Calculated properties

antifluorite Mg2Sn (Fm-3m) (on the lattice of Mg2Pb) was studied in DFT (r2SCAN), where its mean distance to the nearest neighbour equals 2.953 Å and its mean distance from the Sn site to its 8 nearest neighbours equals 2.953 Å.
tetragonal FePtNi6 (P4/mmm) ([001] axis strained uniaxially by -0.75%) was studied in DFT-PBE, where its magnetic moment equals 0.86 μB/atom.
orthorhombic ordered Cd0.5Zn0.5SnO2 (Pmm2) was studied in r²SCAN+D3(BJ), where its formation energy equals -1.20 eV/atom.
tetragonal MgSnZn2O4 (P-42m) was studied in WC (remark: doubtful), where its hole mass (harmonic mean over directions) equals 1.670 m_e.
Experimentally, WSSe (P3m1) has an optical gap of 1.9 eV (film, 1 layer, 0 K, photoluminescence). hexagonal WSSe (P-6m2) was studied in DFT (r2SCAN), where its calculated band gap equals 0.91 eV.
YGa3 (Pm-3m) was studied in DFT-PBE, where its Poisson's ratio (Hill average) equals 0.263, its longitudinal speed of sound in a polycrystal equals 4.299 km/s, its transverse speed of sound in a polycrystal equals 2.438 km/s and its elastic Debye temperature equals 299.3 K.
hexagonal tantalum(IV) selenide (P63/mmc) (constrained to the TaS2 lattice) was studied in DFT (LDA), where its density of states within about 0.2 eV of the Fermi level equals 0.617 states/eV per atom.
PtGe2 (I4/mmm) was studied in WC, where its density of states within about 0.2 eV of the Fermi level equals 0.518 states/eV per atom and its mean Fermi velocity equals 6.775 10⁵ m/s.
Within MACE-MPA-0 (machine-learned potential), Pb5Hf4ZrO15 (Cmm2) (remark: without LO-TO splitting) is found to have a highest zone-center phonon of 730 cm-1.
Experimentally, unstrained La3Tl (L1_2, AuCu3 type, Pm-3m) has a band gap of 0 eV (a metal, no gap). cubic La3Tl (Pm-3m) ((001) plane strained biaxially by +2.4%, remaining dimensions unchanged) was studied in DFT (LDA), where its calculated band gap equals 0.00 eV.
orthorhombic GdCo2Ge (Pnma) was studied in PBE+U, where its lattice constant a equals 7.258 Å, its lattice constant b equals 6.421 Å and its lattice constant c equals 5.571 Å.
A 2D sheet of vanadium(III) oxide bromide was studied in DFT-PBEsol, where its magnetic moment equals 0.67 μB/atom.
Within PBE+D3(BJ), trigonal ordered In0.75Ga0.25Te0.25Se0.75 (P3m1) ([0001] axis strained uniaxially by -1%) is found to have a volume of 29.4 Å³/atom.
As measured, C (Fd-3m) has a volume of 5.67 Å³/atom (diffraction). Within DFT-PBE, rhombohedral carbon (R-3) is found to have a volume of 5.6 Å³/atom.
Within DFT-PBE, willemite-II Si3N4 (I-43d) (-1.5% uniaxial strain along [001]) is found to have an energy relative to the unstrained cell of 1.693 meV/atom and a uniaxial stress, positive in tension of -3.602 GPa.
tetragonal Y2Cr2O3S3 (P-4m2) was studied in MACE-MPA-0 (machine-learned potential), where its lowest optical phonon at the zone centre (negative if imaginary) equals -153.9 cm⁻¹.
A 2D sheet of ordered In0.5Ga0.5S0.5Se0.5 (uniaxial ε = +2% along the shortest lattice translation) was studied in HSE03 (remark: doubtful), where its ionization potential equals 6.39 eV.
Within DFT (r2SCAN), orthorhombic GeSi2O6 (C222) (P = 4 GPa) is found to have a calculated smallest direct gap of 5.160 eV.
trigonal VSeTe (P-3m1) (constrained to the MoSeTe lattice) was studied in optB88-vdW, where its density of states at the Fermi level equals 0.186 states/eV per atom, its spin polarisation near the Fermi level equals -59.52 % and its largest spin moment on one atom equals 0.940 μB.
tetragonal Li3AgO3 (P42/mnm) was studied in hybrid DFT (HSE06), where its calculated band gap equals 2.75 eV.
orthorhombic ordered Mg0.5Zn0.5Se0.25Te0.75 (Fmm2) ([100] axis strained uniaxially by -1.5%) was studied in DFT (r2SCAN), where its energy relative to the unstrained cell equals 1.179 meV/atom and its uniaxial stress, positive in tension equals -0.849 GPa.
tetragonal MnFeCo3Ni3 (P4mm) (ε = +2% along [110], all other strain components zero) was studied in MEAM (force field), where its energy relative to the unstrained cell equals 4.094 meV/atom and its uniaxial stress, positive in tension equals 5.675 GPa.
As measured, YP (Fm-3m) has a density of 4.388 g/cm³ (X-ray) and a = 5.662 Å (diffraction). cubic yttrium monophosphide (Fm-3m) was studied in DFT-PBEsol, where its density equals 4.533 g/cm³, its mean distance to the nearest neighbour equals 2.800 Å, its lattice constant a equals 5.601 Å and its mean distance from the P site to its 6 nearest neighbours equals 2.800 Å.
tetragonal MnFeCo6 (P4/mmm) ((100) in-plane biaxial strain of +1.2%) was studied in MEAM (force field), where its energy relative to the unstrained cell equals 2.141 meV/atom and its mean in-plane stress, positive in tension equals 2.490 GPa.